Calculated properties

Within DFT-PBEsol, TiNb3C2N2 (space group #139) (remark: without LO-TO splitting) is found to have a highest-frequency Γ mode without LO–TO splitting of 604 1/cm.
Within DFT-PBEsol, Ca4PBiO (space group #107) (remark: without LO-TO splitting) is found to have a highest-frequency Γ mode without LO–TO splitting of 382 1/cm.
Within r2SCAN+D3(BJ)-ATM, Fr2LuAgBr6 (space group #225) (+1.5% uniaxial strain along [110], other dimensions held) (remark: without LO-TO splitting) is found to have a highest-frequency Γ mode without LO–TO splitting of 184 1/cm.
Pb3Sn3S2Se4 (space group #164) (+1.5% uniaxial strain along [1-100]) was studied in DFT-PBEsol (remark: without LO-TO splitting), where its highest-frequency Γ mode without LO–TO splitting equals 223 1/cm.
Within DFT-r2SCAN, Au2AsPO8 (space group #5) (+2.4% uniaxial strain along [010]) (remark: without LO-TO splitting) is found to have a highest-frequency Γ mode without LO–TO splitting of 1034 1/cm.
TiPd7 (space group #225) was studied in HISS (remark: without LO-TO splitting), where its highest-frequency Γ mode without LO–TO splitting equals 240 1/cm.
Within DFT-r2SCAN, ordered InAl0.5Ga0.5Se3 (space group #1) (remark: without LO-TO splitting) is found to have a highest-frequency Γ mode without LO–TO splitting of 402 1/cm.
Within PET-MAD-S 1.6 (machine-learned potential), GeSi5C5Sn (space group #156) (+1.6% biaxial strain in the (0001) plane) (remark: without LO-TO splitting) is found to have a highest-frequency Γ mode without LO–TO splitting of 905 1/cm.
HgZn4Se2Te3 (space group R3m) (+2.4% uniaxial strain along [11-20], other dimensions held) was studied in DFT-PBEsol (remark: without LO-TO splitting), where its highest-frequency Γ mode without LO–TO splitting equals 211 1/cm.
Within DFT-PBEsol, CsYS2 (space group #194) (remark: without LO-TO splitting) is found to have a highest-frequency Γ mode without LO–TO splitting of 303 1/cm.
33R-SiC (space group R3m) (+0.5% biaxial strain in the (11-20) plane) was studied in DFT-PBEsol (remark: without LO-TO splitting), where its highest-frequency Γ mode without LO–TO splitting equals 933 1/cm. Experiment gives unstrained SiC (3C (zinc blende), F-43m) a highest zone-centre phonon of 797.5 cm⁻¹ (292 K, FTIR reflectance).
Ba2PdLi (space group R3m) (on the lattice of Ba2NiLi) was studied in DFT-PBEsol (remark: without LO-TO splitting), where its highest-frequency Γ mode without LO–TO splitting equals 366 1/cm.
V2Co3 (space group #71) (at 12 GPa) was studied in DFT-PBEsol (remark: without LO-TO splitting), where its highest-frequency Γ mode without LO–TO splitting equals 318 1/cm.
Within r2SCAN+D3(BJ), SnBiSe3 (space group #148) (remark: without LO-TO splitting) is found to have a highest-frequency Γ mode without LO–TO splitting of 236 1/cm.
AgBO2 (space group #15) was studied in DFT (LDA) (remark: without LO-TO splitting), where its highest-frequency Γ mode without LO–TO splitting equals 1274 1/cm.
Within DFT-PBEsol, SnSi7 (space group I-42m) (at 1 GPa) (remark: without LO-TO splitting) is found to have a highest-frequency Γ mode without LO–TO splitting of 506 1/cm.
Within DFT-PBEsol, TaPt (space group R-3m) (remark: without LO-TO splitting) is found to have a highest-frequency Γ mode without LO–TO splitting of 151 1/cm.
Within DFT-r2SCAN, AlRhF6 (space group R-3) (-3% uniaxial strain along [1-100]) (remark: without LO-TO splitting) is found to have a highest-frequency Γ mode without LO–TO splitting of 657 1/cm.
Within DFT-r2SCAN, alpha-MgH2 (space group P42/mnm) (remark: without LO-TO splitting) is found to have a highest-frequency Γ mode without LO–TO splitting of 1533 1/cm.
Within r2SCAN+D3(BJ), NOClF4 (space group #108) (at 3 GPa) (remark: without LO-TO splitting) is found to have a highest-frequency Γ mode without LO–TO splitting of 2295 1/cm.
NbRhCoZn (space group #119) (at 20 GPa) was studied in DFT-r2SCAN (remark: without LO-TO splitting), where its highest-frequency Γ mode without LO–TO splitting equals 269 1/cm.
Within DFT-r2SCAN, Li2NbPO6 (space group R-3) (remark: without LO-TO splitting) is found to have a highest-frequency Γ mode without LO–TO splitting of 930 1/cm.
Within DFT-PBEsol, SrMg2Si2O7 (space group #44) (remark: without LO-TO splitting) is found to have a highest-frequency Γ mode without LO–TO splitting of 857 1/cm.
rhombohedral graphite (C) (space group #166) (-1.6% biaxial strain in the (0001) plane) was studied in r2SCAN+rVV10 (remark: without LO-TO splitting), where its highest-frequency Γ mode without LO–TO splitting equals 1687 1/cm. In the lab, unstrained C (diamond, Fd-3m) shows a highest zone-centre phonon of 1332 cm⁻¹ (single crystal, Raman).
Within DFT-r2SCAN, BaSrGa4S4Se4 (space group C222) (at 4 GPa) (remark: without LO-TO splitting) is found to have a highest-frequency Γ mode without LO–TO splitting of 397 1/cm.
ordered In0.5Al0.5N (space group #166) (+1.2% biaxial strain in the (0001) plane) was studied in DFT-r2SCAN (remark: without LO-TO splitting), where its highest-frequency Γ mode without LO–TO splitting equals 620 1/cm.
Within DFT-PBEsol, Cu2ZnHfS4 (space group #121) (+0.8% biaxial strain in the (001) plane) (remark: without LO-TO splitting) is found to have a highest-frequency Γ mode without LO–TO splitting of 366 1/cm.
Ti2InC MAX phase was studied in DFT-HSE06 (remark: without LO-TO splitting), where its highest-frequency Γ mode without LO–TO splitting equals 651 1/cm.
TiS3 (space group Cmcm) (+1.5% biaxial strain in the (010) plane, other dimensions held) was studied in GFN1-xTB (tight binding) (remark: doubtful: it relaxed to a cell whose proportions differ from the given one's by over 8%; without LO-TO splitting), where its highest-frequency Γ mode without LO–TO splitting equals 501 1/cm. When unstrained TiS3 (P21/m) is measured, the highest zone-centre phonon is 559 cm⁻¹ (298 K, Ag mode, Raman).
Within SevenNet-0 (machine-learned potential), Pd4AuSn (space group #12) (-1.5% uniaxial strain along [001]) (remark: without LO-TO splitting) is found to have a highest-frequency Γ mode without LO–TO splitting of 156 1/cm.
Na2CuBi (space group #63) was studied in DFT-HSE06 (remark: without LO-TO splitting), where its highest-frequency Γ mode without LO–TO splitting equals 216 1/cm.
Within MACE-MPA-0+D3(BJ) (machine-learned potential), MgAcGeBr (space group #166) (at 1.5 GPa) (remark: without LO-TO splitting) is found to have a highest-frequency Γ mode without LO–TO splitting of 268 1/cm.